Simulation summary

1. Ga2 Mg1 N4 Sn1 [Fmm2, #42]: r2SCAN volume 13 Å³ per atom
2. Co4 P4 S1 Se3 [R3, #146], ε$_{biax}$ = +1% in the (11-20) plane: r2SCAN volume 14 Å³ per atom
3. ZrTe (zirconium monotelluride) [P6$_3$mc, #186]: PET-OMAD-S (machine-learned potential) volume 27 Å³ per atom; vs measured: ZrTe (P-6m2): volume 23.68 Å³/atom (diffraction)
4. Au3 Ir1 [Pm-3m, #221]: PBEsol volume 16 Å³ per atom